When HfWN2 (space group P-6) is calculated with MACE-MPA-0 (machine-learned potential), the shear modulus (Hill average) is 49.78 GPa, the Young's modulus (Hill average) is 139.8 GPa, the elastic constant C11 is 293.7 GPa, the elastic constant C12 is 265.5 GPa, the elastic constant C13 is 147.5 GPa and the elastic constant C33 is 476.6 GPa.
We ran PBE on a neutral As-on-P antisite (site 3 of 5) in a sheet of Ge$_{5}$SiAsP$_{5}$ (periodic cell with 36 atoms) and found that its calculated widest gap near the Fermi level is 1.504 eV and its calculated gap between filled and empty levels is 1.504 eV.
We ran PET-OMat-S (machine-learned potential) on a neutral vacancy on the N sublattice (next to 1 Ge and 3 Si) in rhombohedral GeSi$_{5}$N$_{8}$ (space group R$\bar{3}$m) (vs. pure elements, 28 atoms/cell) and found that its formation energy is 3.48 eV.
We ran PBE on a (11$\bar{2}$0) slab of trigonal AlBN$_{2}$ (space group P3m1) (8.6 Å thick film) and found that its surface energy is 0.83 J/m².
When a 2D sheet of monoclinic SnSSe (space group P2$_{1}$/m) (thickness 1 layer) is calculated with HSE06, the calculated band gap is 1.60 eV. As measured, SnSSe (alloy, P-3m1) has a band gap of 1.59 eV (nanostructure, diffuse reflectance).
When a 2D sheet of ZrSnSe$_{4}$ is calculated with PBE, the lattice constant a is 3.783 Å, the lattice constant b is 6.781 Å and the height between the outermost atoms is 3.200 Å.
We ran PBEsol on the (010) surface of PtNiGe2 (space group Pmc21) (6.1 Å film) and found that its work function is 4.64 eV.
We ran r2SCAN on a (111) slab of cubic BaCl$_{2}$ (space group Fm$\bar{3}$m) (4.2 Å thick film) and found that its calculated band gap is 5.89 eV.
We ran RPBE on neutral N in an interstitial position in fcc Pd (vs. pure elements, 27 atoms/cell) (remark: doubtful: it includes the strain energy of another functional's geometry) and found that its formation energy is 2.22 eV.
When rock-salt ZrN is calculated with revPBE, the density of states within about 0.4 eV of the Fermi level is 0.328 states/eV per atom.
We ran optB88-vdW on the (110) surface of SiO2 (space group I-4) (12.5 Å film) and found that its ionization energy is 8.29 eV. In experiments on SiO2 (amorphous), the ionisation energy is 9.4 eV.
We ran rev-vdW-DF2 on GeBiSbSe4 (space group R3m) and found that its lattice constant a is 4.065 Å, its lattice constant c is 38.99 Å, its density is 6.421 g/cm³, its mean distance to the nearest neighbour is 2.824 Å and its mean spacing of the layers is 13.00 Å.